First-principles data

GeSiO2S2 (C2) | SevenNet-l3i5 (machine-learned potential) | volume: 19.6 Å3/atom
La2C3 (I-43d), -1.6% biaxial strain in the (001) plane | r²SCAN | density of states within about 0.4 eV of the Fermi energy: 0.622 states/eV per atom
Pb3GeSe4 (P4/mmm) | GGA-PBEsol | volume: 26.7 Å3/atom
VTiNb2Se8 (C2/m), +0.75% biaxial strain in the (001) plane | r²SCAN | density of states within about 0.4 eV of the Fermi energy: 0.440 states/eV per atom | spin polarization around the Fermi energy: 54.42 % | maximum site-projected spin moment: 1.847 μ_B
Zr3Se2S4 (P-1) | PBE+D3(BJ) (remark: doubtful) | me*: 0.50 m_e
HfO2 (P42/nmc), +1.6% uniaxial strain along [100] | GW (G₀W₀@PBE) | calculated minimum direct energy gap: 6.168 eV; vs experiment: unstrained HfO2 (monoclinic, P21/c): smallest direct gap 5.61 eV (powder, 300 K, diffuse reflectance)
Pb2K (Fd-3m) | GGA-PBE | K0: 23 GPa
ZrSSe (P3m1), -2.4% uniaxial strain along [11-20] | PET-OMAD-S+D3(BJ) (machine-learned potential) (remark: without LO-TO splitting) | highest-frequency Γ mode without LO–TO splitting: 330 1/cm
alpha-VSr2O4 (I4/mmm), -0.75% biaxial strain in the (110) plane | GGA-PBEsol | net magnetization: 0.12 Bohr magnetons per atom
NiCo2Fe3 (P4/mmm), +1.5% biaxial strain in the (001) plane | PET-OMat-S (machine-learned potential) | volume: 11.5 Å3/atom
TiPbO3 (Amm2), -0.75% biaxial strain in the (001) plane | SevenNet-l3i5 (machine-learned potential) | volume: 13.0 Å3/atom; vs experiment: unstrained TiPbO3 (P4mm): volume 12.67 Å³/atom (158 K, diffraction)
β-Si3N4 | GFN1-xTB (tight binding) | me*: 1.25 m_e; vs experiment: Si3N4 (amorphous): electron mass 0.5 m_e (film, approximate value)
LaB2C2 (P4/mbm), +2% biaxial strain in the (001) plane | GGA-PBEsol | density of states within about 0.2 eV of the Fermi energy: 0.215 states/eV per atom
FeBiO3 (R3c), spins alternating (0001) planes | GGA-PBEsol | maximum site-projected spin moment: 3.389 μ_B | energy difference E − E(FM start): -242.4 meV per Fe atom; vs experiment: FeBiO3 (R3c): ordered moment 3.9 μB (for Fe, give or take 0.2, including the spin that spreads onto neighbouring oxygen, at 5 K, by inelastic neutron scattering, on a single crystal)
Mg4CuGaO6 (P2/m), at 8 GPa | GGA-PBE | calculated minimum direct energy gap: 0.597 eV
Ti2PbSrO6 (P4mm) | HSE03 | calculated minimum direct energy gap: 3.046 eV
BiMn (P63/mmc), +1.2% biaxial strain in the (0001) plane | r²SCAN | net magnetization: 1.83 Bohr magnetons per atom; vs experiment: unstrained BiMn (P63/mmc): saturation moment per atom 1.98 μB (0 K)
Sc2TaNbO8 (C2) | MACE-MPA-0 (machine-learned potential) | GH: 64.34 GPa | aggregate Young's modulus Y (VRH): 169.2 GPa | frequency of the highest optical mode at Γ in the computed cell: 818.5 1/cm | energy difference ΔE with respect to the P2 arrangement having 75% dissimilar-atom pairs: 40.40 meV per atom | ν_VRH: 0.315 | polycrystalline P-wave velocity: 6.515 km s⁻¹
TiC (P3m1) | GGA-PBEsol (remark: doubtful: it includes the strain energy of another functional's geometry) | ΔHf: 0.10 eV/atom; vs experiment: TiC (NaCl type, Fm-3m): formation enthalpy -183.8 kJ/mol
Sr2PbTiO6 (P4mm), +0.5% uniaxial strain along [100] | PET-MAD-S 1.6 (machine-learned potential) | volume: 13.9 Å3/atom
ordered CdS0.5Se0.5 (P3m1) | WC | me*: 0.07 m_e
NiFeB (Fmmm) | GGA-PBEsol | lattice parameter a: 4.138 angstrom | lattice parameter b: 6.959 angstrom | cell length c: 7.138 angstrom | mass density: 8.101 g cm⁻³ | average nearest-neighbor distance ⟨dNN⟩: 2.107 angstrom | minimum first-shell distance around Fe: 2.142 angstrom
GeCSi6 (R3), -1% biaxial strain in the (0001) plane | LAK | calculated bandgap energy: 0.00 eV
Sn2CuIn2Pd3 (Pmm2) | MACE-MPA-0 (machine-learned potential) (remark: doubtful: it relaxed to a cell whose proportions differ from the given one's by over 8%) | ΔHf: -0.23 eV/atom